DFT results

Calculations on NiAs-type BaO (under biaxial strain of -1% in the (10-10) plane) with AM05 yield an average volume per atom of 20.0 A^3/atom.
With DFT-r2SCAN, we obtain for Mg2Zn2S3Se [Pm] (+0.8% uniaxial strain along [010]) an average volume per atom of 22.0 A^3/atom.
With DFT-HSE06, we obtain for AuCs3I2 [Immm] an average volume per atom of 57.3 A^3/atom.
Calculations on HfNa2Cl2Br4 [C2/m] with DFT-r2SCAN (remark: doubtful: two programs disagree under PBEsol) yield an average volume per atom of 30.5 A^3/atom.
Calculations on Ag3O2 [R-3m] with SCAN+rVV10 yield an average volume per atom of 15.9 A^3/atom.
With LAK, we obtain for ScTiPtGa [P4mm] an average volume per atom of 17.2 A^3/atom.
Calculations on AuPd3 [I4/mmm] (2 GPa) with HISS (remark: doubtful: it relaxed to a cell whose proportions differ from the given one's by over 8%) yield an average volume per atom of 15.4 A^3/atom.
With EAM (force field), we obtain for Ta2NiAl3 [P63/mmc] (at 10 GPa) (remark: doubtful: it relaxed to a cell whose proportions differ from the given one's by over 8%) an average volume per atom of 14.8 A^3/atom.
With DFT-PBEsol, we obtain for CuHg2BS4 [I-4] (+0.75% uniaxial strain along [100]) an average volume per atom of 18.8 A^3/atom.
Calculations on Al2CuAgTe4 [I-4] (under biaxial strain of +2% in the (100) plane) with DFT-PBEsol yield an average volume per atom of 28.7 A^3/atom.
With DFT-HSE06, we obtain for TaCs2SI5 [I4mm] an average volume per atom of 44.3 A^3/atom.
With PET-MAD-S 1.6+D3(BJ) (machine-learned potential), we obtain for InAsS4 [I-4] an average volume per atom of 25.5 A^3/atom.
Calculations on antiperovskite Mn4N [Pm-3m] with DFT-r2SCAN yield an average volume per atom of 12.6 A^3/atom. In experiments on Mn4N (Pm-3m), the volume is 11.57 Å³/atom (diffraction).
Calculations on SnHgAg2S2Se2 [Fmm2] with DFT (LDA) yield an average volume per atom of 24.9 A^3/atom.
With SCAN+rVV10, we obtain for Pb2S3 [R-3m] an average volume per atom of 24.4 A^3/atom.
Calculations on Pb3SnS2Te2 [P3m1] (at 6 GPa) with vdW-DF3-opt2 yield an average volume per atom of 26.7 A^3/atom.